First-principles data

- In4SeS3 [P3m1]: PBE+D3(BJ) K_0 29 GPa
- Cd₄ZnTe₅ [Imm2], -3% biaxial strain in the (001) plane: DFT-PBE conduction-band effective mass 0.06 m₀
- CdTe₅ [Pmna], +0.5% uniaxial strain along [010]: PBEsol+D3(BJ) DOS within ~0.4 eV of E_F 0.510 states/eV per atom
- Ba₃ZrTi₂O₉ [Pmm2], +1% uniaxial strain along [001]: DFT-PBEsol conduction-band effective mass 0.71 m₀
- hexagonal yttrium oxysulfide [P-3m1], -1% biaxial strain in the (11-20) plane: DFT-PBE conduction-band effective mass 0.68 m₀
- GaBAs₂ [R3m], on the lattice of GaBP2: PET-MAD-S 1.6 (machine-learned potential) minimum optical phonon frequency ω_min at the Γ point (imaginary modes negative) 72.59 cm-1
- cubic germanium telluride [Fm-3m]: DFT (LDA) volume 25.5 A^3/atom [experimental value: volume 27.16 Å³/atom (diffraction)]
- TeMoO₆ [P4/mmm]: DFT-PBE density ρ 4.748 g/cm³, average nearest-neighbour interatomic distance 1.902 angstrom, a 5.406 angstrom, c-axis length 3.824 angstrom, ⟨d_NN⟩ (Te site, 6-fold coordination) 1.921 angstrom
- SnGeSe₂ [R-3m]: MACE-MPA-0 (machine-learned potential) volume 25.0 A^3/atom
- TaNbN [P31m]: DFT-r2SCAN a 5.299 angstrom, c-axis length 4.958 angstrom, density ρ 11.89 g/cm³, average nearest-neighbour interatomic distance 2.152 angstrom
- CuTaS₃ [Pnma], -2.25% uniaxial strain along [001]: optB88-vdW conduction-band effective mass 0.85 m₀
- Cs₂Cd₃P₂Se [P6/mmm]: DFT-PBE minimum optical phonon frequency ω_min at the Γ point (imaginary modes negative) -83.71 cm-1